At the HISS level, a neutral missing lithium atom (site 5 of 5) in β-lithium hexafluorovanadate(III) (60-site supercell) (remark: doubtful) shows a theoretical largest spacing between adjacent energy levels near the Fermi level of 1.178 eV.

According to r²SCANh, a neutral S vacancy (site 2 of 3) in La3CrAlS7 (space group P63) (24-atom cell) (remark: doubtful) has a theoretical largest spacing between adjacent energy levels near the Fermi level of 0.789 eV.

At the HSE06 level, a neutral missing nickel atom in monoclinic Bi2MnNiO6 (space group P21/c, no. 14) (40-site supercell) shows a theoretical largest spacing between adjacent energy levels near the Fermi level of 1.454 eV, a theoretical gap between the highest occupied and lowest unoccupied levels of 0.206 eV, a M_tot per cell of 16 μB and a highest spin magnetic moment among all atomic sites of 2.771 μB.

At the HSE06 level, α-quartz GeO2 (space group P3121) shows a theoretical largest spacing between adjacent energy levels near the Fermi level of 5.486 eV and a theoretical gap between the highest occupied and lowest unoccupied levels of 5.486 eV. When it is measured, the band gap is 6.6 eV (hexagonal, quartz type).

At the PBE0 level, a neutral sulfur-on-selenium antisite in trigonal ordered HgS0.5Se0.5 (space group P3m1, no. 156) (36-site supercell) shows a theoretical largest spacing between adjacent energy levels near the Fermi level of 0.983 eV and a theoretical gap between the highest occupied and lowest unoccupied levels of 0.983 eV.

At the HSE06 level, GdAlO3 perovskite (space group Pnma) shows a theoretical largest spacing between adjacent energy levels near the Fermi level of 6.772 eV, a theoretical gap between the highest occupied and lowest unoccupied levels of 6.772 eV and a highest spin magnetic moment among all atomic sites of 6.934 μB. In experiments on GdAlO3 (Pnma), the optical gap is 7.08 eV (host exciton energy) and the ordered moment is 6.1 μB (for Gd, below 0.83 of the Néel temperature, neutron diffraction).

At the GGA-PBEsol level, trigonal Cd2Zn4S3Se3 (space group P3m1, no. 156) shows a theoretical largest spacing between adjacent energy levels near the Fermi level of 0.647 eV and a theoretical gap between the highest occupied and lowest unoccupied levels of 0.647 eV.

At the CAM-B3LYP level, orthorhombic NbVO5 (space group Pnma, no. 62) shows a theoretical largest spacing between adjacent energy levels near the Fermi level of 6.309 eV and a theoretical gap between the highest occupied and lowest unoccupied levels of 6.309 eV.

According to LDA, Pb substituting for Ge (site 2 of 6) in Ge8S3Se3Te2 (space group Cm) (1 in 16) has a theoretical largest spacing between adjacent energy levels near the Fermi level of 0.791 eV and a theoretical gap between the highest occupied and lowest unoccupied levels of 0.791 eV.

According to r²SCANh, a neutral native sulfur interstitial in monoclinic Pb7STe6 (space group C2/m, no. 12) (42-site supercell) has a theoretical largest spacing between adjacent energy levels near the Fermi level of 1.236 eV and a theoretical gap between the highest occupied and lowest unoccupied levels of 1.236 eV.

At the LAK level, BaPbTi2O6 (space group Amm2) shows a theoretical largest spacing between adjacent energy levels near the Fermi level of 2.771 eV and a theoretical gap between the highest occupied and lowest unoccupied levels of 2.771 eV.

According to HSE12s, phosphorus replacing sulfur (site 3 of 3) in hexagonal La3NiAlS7 (space group P63, no. 173) (1 of 28 replaced) (remark: not the ground state; doubtful) has a theoretical largest spacing between adjacent energy levels near the Fermi level of 1.466 eV.

According to HSE06, a neutral lithium interstitial in monoclinic La2NiGeO6 (space group C2/m, no. 12) (30-site supercell) (remark: not the ground state; doubtful: the moment doesn't fit the electron count, so bands are partly filled on this k-mesh) has a theoretical largest spacing between adjacent energy levels near the Fermi level of 3.031 eV, a theoretical gap between the highest occupied and lowest unoccupied levels of 0.000 eV, a M_tot per cell of 5.25 μB and a highest spin magnetic moment among all atomic sites of 1.652 μB.

At the B3LYP level, arsenic replacing sulfur (site 1 of 5) in monoclinic CdZn5S5Se (space group Cm, no. 8) (1 of 15 replaced) shows a theoretical largest spacing between adjacent energy levels near the Fermi level of 1.521 eV and a theoretical gap between the highest occupied and lowest unoccupied levels of 0.000 eV.

According to TPSSh, silicon replacing tin in 1T-tin disulfide (11.1% Si-doped) has a theoretical largest spacing between adjacent energy levels near the Fermi level of 2.080 eV and a theoretical gap between the highest occupied and lowest unoccupied levels of 2.080 eV. Experiment gives undoped SnS2 (P-3m1) a band gap of 2.28 eV (single crystal, XPS and inverse photoemission).

At the optB86b-vdW level, orthorhombic Ga5AlP6 (space group Pmm2, no. 25) shows a theoretical largest spacing between adjacent energy levels near the Fermi level of 1.579 eV and a theoretical gap between the highest occupied and lowest unoccupied levels of 1.579 eV.

According to r²SCAN, Sn substituting for Ta in NiTa2O6 (space group P42/mnm) (1 in 8) has a theoretical largest spacing between adjacent energy levels near the Fermi level of 0.833 eV and a theoretical gap between the highest occupied and lowest unoccupied levels of 0.083 eV.

At the r²SCAN level, gold replacing magnesium (6-fold site) in trigonal Mg2ZnAs2 (space group P3m1, no. 156) (1 of 12 replaced) shows a theoretical largest spacing between adjacent energy levels near the Fermi level of 0.875 eV and a theoretical gap between the highest occupied and lowest unoccupied levels of 0.000 eV.

At the PBEsol+U+SOC level, monoclinic strontium tungstate (space group C2/c, no. 15) shows a theoretical largest spacing between adjacent energy levels near the Fermi level of 4.374 eV and a theoretical gap between the highest occupied and lowest unoccupied levels of 4.374 eV.

According to HSE06, tetragonal zirconium silicate (space group I41/amd, no. 141) has a theoretical largest spacing between adjacent energy levels near the Fermi level of 6.494 eV and a theoretical gap between the highest occupied and lowest unoccupied levels of 6.494 eV. In the lab, ZrSiO4 (I41/amd) shows a band gap of 6.5 eV (body-centred tetragonal, approximate experimental value).

According to HSE06, bismuth replacing tellurium (next to 3 Ba, 2 Ca and 1 Sr) in monoclinic ordered Ba0.5Sr0.25Ca0.25Te (space group P2/m, no. 10) (1 of 16 replaced) has a theoretical largest spacing between adjacent energy levels near the Fermi level of 0.903 eV, a theoretical gap between the highest occupied and lowest unoccupied levels of 0.735 eV, a M_tot per cell of 1 μB and a highest spin magnetic moment among all atomic sites of 0.341 μB.

At the HISS level, a neutral native oxygen interstitial in triclinic Bi4V2O11 (space group P-1, no. 2) (34-site supercell) shows a theoretical largest spacing between adjacent energy levels near the Fermi level of 3.973 eV and a theoretical gap between the highest occupied and lowest unoccupied levels of 3.973 eV.

At the r²SCAN level, tellurium replacing aluminum in chalcopyrite copper aluminum diselenide (25% Te-doped) shows a theoretical largest spacing between adjacent energy levels near the Fermi level of 0.234 eV and a theoretical gap between the highest occupied and lowest unoccupied levels of 0.000 eV. As measured, undoped CuAlSe2 (chalcopyrite, I-42d) has a band gap of 2.7 eV (298 K).

At the r²SCAN0 level, nickel replacing cobalt in monoclinic Pb2CoTeO6 (space group C2/m, no. 12) (1 of 4 replaced) shows a theoretical largest spacing between adjacent energy levels near the Fermi level of 4.193 eV, a theoretical gap between the highest occupied and lowest unoccupied levels of 4.193 eV, a M_tot per cell of 11 μB and a highest spin magnetic moment among all atomic sites of 2.734 μB.